Simulation summary

| crystal | space group | system | theory | remark | average volume per atom [A^3/atom] | experiment |
|---|---|---|---|---|---|---|
| Cu4O3 | I41/amd | -4.5% biaxial strain in the (001) plane | DFT-PBE | - | 12 | unstrained Cu4O3 (I41/amd): volume 12.09 Å³/atom (diffraction) |
| ScYO3 | R3c | - | PW91 | - | 13 | - |
| Ga4P3As | Cm | +3% uniaxial strain along [010] | DFT-PBE | - | 22 | - |
| SbSBr | Pnma | +2.4% biaxial strain in the (100) plane | DFT (LDA) | - | 25 | unstrained SbSBr (Pnma): volume 26.18 Å³/atom (diffraction) |
| CSi3 | R3m | - | PET-OMAD-S (machine-learned potential) | - | 15 | - |
| InAl3NAs3 | Cm | - | GFN1-xTB (tight binding) | - | 20 | - |
| ZrTi3S8 | C222 | - | GFN1-xTB (tight binding) | - | 21 | - |
| LaCeNiO4 | I4mm | - | DFT-PBE | doubtful | 13 | - |
| spinel MgGa2O4 | Fd-3m | -1% biaxial strain in the (001) plane | DFT-PBE | - | 11 | - |
| fcc Ir | Fm-3m | - | vdW-DF | - | 15 | volume 14.15 Å³/atom (diffraction) |
| BaHgO2 | R-3m | - | DFT (LDA) | - | 22 | BaHgO2 (P6322): volume 20.59 Å³/atom (diffraction) |
| Mg2PdZn | P4/mmm | -0.5% uniaxial strain along [001] | revPBE | - | 17 | - |